According to r2SCAN+rVV10, Ag3SbSe4 in I-42m has a cell volume per atom of 27.1 A^3/atom. According to DFT-r2SCAN, Sc2Sn3 in P-1 has a cell volume per atom of 23.6 A^3/atom. At the r2SCAN+U level, Zn2FeInTi2(PO4)6 in R3 shows a cell volume per atom of 12.3 A^3/atom. According to r2SCAN+rVV10, Bi2NiO6 in P4_2/mnm has a cell volume per atom of 12.4 A^3/atom. According to DFT-r2SCAN, PmAg4Cd in F-43m has a cell volume per atom of 20.3 A^3/atom. At the r2SCAN+rVV10 level, Li7Mg5 in C2/m shows a cell volume per atom of 20.4 A^3/atom. At the r2SCAN+rVV10 level, AgCuZnSiTe4 in I-4 shows a cell volume per atom of 27.8 A^3/atom. According to r2SCAN+rVV10, Sr2Rh3Zn in R-3m has a cell volume per atom of 18.8 A^3/atom. According to r2SCAN+U, CaLaMgWO6 in Pc has a cell volume per atom of 12.2 A^3/atom. At the DFT-r2SCAN level, Zr3N2 in Immm (spin-restricted) shows a cell volume per atom of 14.7 A^3/atom. According to DFT-r2SCAN, Ag26HgF27 in Fm-3m has a cell volume per atom of 14.9 A^3/atom. At the DFT-r2SCAN level, farringtonite-type MgCo2(PO4)2 shows a cell volume per atom of 12.2 A^3/atom. At the DFT-r2SCAN level, HfSi in Cmcm shows a cell volume per atom of 16.9 A^3/atom. In experiments on HfSi (Pnma), the volume is 16.97 Å³/atom (diffraction). According to DFT-r2SCAN, Li2BaMg(PO4)2 in P-3 has a cell volume per atom of 11.1 A^3/atom. According to DFT-r2SCAN, TaV in P63/mmc has a cell volume per atom of 15.8 A^3/atom. At the r2SCANh level, beta-trigermanium tetranitride shows a cell volume per atom of 12.2 A^3/atom. According to DFT-HSE06, Sr2ZrSn(BO3)4 in R-3 has a cell volume per atom of 12.1 A^3/atom. At the HSE06+D3 level, CaSb2F12 in P-1 shows a cell volume per atom of 15.0 A^3/atom. At the r2SCAN+rVV10 level, Rb2ErCl5 in Pnma shows a cell volume per atom of 30.1 A^3/atom. According to r2SCAN+rVV10, 1T-hafnium(IV) sulfide has a cell volume per atom of 22.3 A^3/atom. At the r2SCAN+rVV10 level, Tm4GeSe3 in I4/mmm shows a cell volume per atom of 22.7 A^3/atom. According to optB86b-vdW, MoSeS (molybdenum sulfoselenide) in P-3m1 has a cell volume per atom of 19.4 A^3/atom. According to DFT-r2SCAN, TaW8 in I4/mmm has a cell volume per atom of 16.1 A^3/atom. According to r2SCAN+rVV10, AgV2S4 in P3m1 has a cell volume per atom of 17.0 A^3/atom.